orthorhombic MgCa3O4 (Cmmm, No. 65), vacancy on the O sublattice, 4h site at (0.26, 0, 0.5) / HSE (remark: further charges may be stable) / (+/2+) charge transition level above the VBM 2.50 eV / (+/2+) charge transition level below the CBM 3.11 eV / (0/+) charge transition level above the VBM 3.79 eV / (0/+) charge transition level below the CBM 1.82 eV
B1 cadmium monoxide, Nd dopant on a Cd site / r2SCAN with HSE06 band edges (remark: Its formation energy is below zero at every Fermi level, so either the crystal takes up this defect in bulk, or a competing phase that would limit it isn't listed; 4f levels left out) / (0/+) charge transition level above the VBM 0.89 eV / (0/+) charge transition level below the CBM 0.01 eV
rhombohedral BiAgP2Se6 (R-3, No. 148) / r2SCAN+rVV10 / average volume per atom 26 A^3/atom [experimental value: volume 25.30 Å³/atom (293 K, diffraction)]
orthorhombic SnAl4O7 (Pmn21, No. 31), Sn antisite on the Al site, 4b lattice site, (x, y, z) = (0.24, 0.67, 0.01), growth limit where this defect forms most easily / r2SCAN with HSE06 band edges / formation energy E_f of the defect with charge +1 for a Fermi level at the top of the valence band -0.79 eV / formation energy E_f of the defect with charge 0 for a Fermi level at the top of the valence band 1.97 eV / formation energy E_f of the defect with charge -1 for a Fermi level at the top of the valence band 4.48 eV